Calculations on cubic Ti4P3 (I-43d) with mBEEF yield a mean density of states in a window of roughly ±0.4 eV centred on EF of 0.677 states/eV per atom. With DFT (PBEsol), we obtain for N substituting for C in Y2CS (R-3m) (1 in 7) a mean density of states in a window of roughly ±0.4 eV centred on EF of 0.112 states/eV per atom. Calculations on a neutral Ti-on-W antisite in Ti2WTa2C5 (R3m) (40-atom cell) with hybrid DFT (HSE06) yield a mean density of states in a window of roughly ±0.4 eV centred on EF of 0.204 states/eV per atom. Calculations on tetragonal InMgPt4La4 (P4/m) with SCAN yield a mean density of states in a window of roughly ±0.4 eV centred on EF of 0.633 states/eV per atom. With DFT (PBEsol), we obtain for Ti5WZn2 (I4/mmm) a mean density of states in a window of roughly ±0.4 eV centred on EF of 1.287 states/eV per atom. Calculations on rhombohedral Ga4Mn (R-3m) with BEEF-vdW yield a mean density of states in a window of roughly ±0.4 eV centred on EF of 0.365 states/eV per atom and a largest atomic spin magnetic moment of 1.146 μB. Experimentally, Ga4Mn (Im-3m) has an ordered moment of 0.8 μB (for Mn, at 1.5 K, by neutron powder diffraction, on a polycrystal). With MS-PBEl, we obtain for tin-site indium (In(Sn)) (site 1 of 3) in monoclinic Sn3Bi2As6 (Cm) (1/9 substitution) a mean density of states in a window of roughly ±0.4 eV centred on EF of 0.283 states/eV per atom. Calculations on neutral antisite iron on the niobium sublattice (Fe(Nb)) in tetragonal FeNb2B2 (P4/mbm) (30-atom host supercell) with optB86b-vdW yield a mean density of states in a window of roughly ±0.4 eV centred on EF of 0.531 states/eV per atom, a spin polarization around the Fermi energy of 15.64 %, a total spin magnetic moment of the cell of 12.8 μB and a largest atomic spin magnetic moment of 2.171 μB. Calculations on a neutral vacant barium site (Va(Ba)) (14-fold site) in orthorhombic NiBa4 (Fdd2) (30-atom host supercell) with hybrid DFT (HSE06) yield a mean density of states in a window of roughly ±0.4 eV centred on EF of 0.812 states/eV per atom. With DFT (r2SCAN), we obtain for Hf substituting for Nb (site 2 of 2) in TaNb2WP4 (Pmm2) (1 in 8) a mean density of states in a window of roughly ±0.4 eV centred on EF of 0.299 states/eV per atom. Calculations on Zn substituting for Si in Ta2Si (I4/mcm) (1 in 8) with HISS yield a mean density of states in a window of roughly ±0.4 eV centred on EF of 0.405 states/eV per atom. Calculations on monoclinic Hf29SrSi18 (Cm) with hybrid DFT (HSE06) yield a mean density of states in a window of roughly ±0.4 eV centred on EF of 0.368 states/eV per atom. With WC, we obtain for Ga substituting for Au (next to 9 Au and 3 Sn) in Au5Sn (R32) (1 in 20) (remark: doubtful) a mean density of states in a window of roughly ±0.4 eV centred on EF of 0.281 states/eV per atom. With DFT (PBEsol), we obtain for a neutral vacant calcium site (Va(Ca)) in orthorhombic AuCaSrSi3 (Fmmm) (24-atom host supercell) a mean density of states in a window of roughly ±0.4 eV centred on EF of 0.315 states/eV per atom. With LAK, we obtain for monoclinic Al6Ni3NbTa2 (Cm) a mean density of states in a window of roughly ±0.4 eV centred on EF of 0.579 states/eV per atom. With PBEsol+SOC, we obtain for iron-site cobalt (Co(Fe)) (site 1 of 2) in hexagonal Fe2Yb (P63/mmc) (12.5% Co substitution) (remark: 4f moments left out) a mean density of states in a window of roughly ±0.4 eV centred on EF of 1.196 states/eV per atom, a total spin magnetic moment of the cell of 13.35 μB, a largest atomic spin magnetic moment of 1.855 μB and a maximum absolute site-resolved orbital moment m_orb of 0.074 μB. With DFT (PBEsol), we obtain for a neutral Nb vacancy (next to 4 Nb and 4 V) in Nb3V (Fm-3m) (32-atom cell) a mean density of states in a window of roughly ±0.4 eV centred on EF of 1.388 states/eV per atom. Calculations on tetragonal Al3NiRh2 (P4/mmm) with r2SCAN+rVV10 yield a mean density of states in a window of roughly ±0.4 eV centred on EF of 0.353 states/eV per atom. Calculations on cubic Zr2Hf6N (Fm-3m) with TPSS yield a mean density of states in a window of roughly ±0.4 eV centred on EF of 1.068 states/eV per atom. With DFT (r2SCAN), we obtain for Pb substituting for Al (site 1 of 2) in Ni4ZnAl3 (P4/mmm) (1 in 12) a mean density of states in a window of roughly ±0.4 eV centred on EF of 0.439 states/eV per atom. With r2SCAN+rVV10, we obtain for Ni substituting for Pd (14-fold site) in Mg2Pd4In3 (P-3m1) (1 in 16) a mean density of states in a window of roughly ±0.4 eV centred on EF of 0.348 states/eV per atom. With r2SCAN+SOC, we obtain for a neutral N interstitial in WMo9Ge6 (C2) (32-atom cell) a mean density of states in a window of roughly ±0.4 eV centred on EF of 0.662 states/eV per atom. Calculations on cobalt-site ruthenium (Ru(Co)) in tetragonal Al5CoTa (P4/mmm) (1/4 substitution) with DFT (r2SCAN) yield a mean density of states in a window of roughly ±0.4 eV centred on EF of 0.425 states/eV per atom. Calculations on monoclinic Al3CuRh2 (P2/m) with r2SCAN+rVV10 (remark: doubtful: the cells may differ in a second way, such as a distortion that only some of them made, so their differences needn't come from the stated change) yield a mean density of states in a window of roughly ±0.4 eV centred on EF of 0.368 states/eV per atom.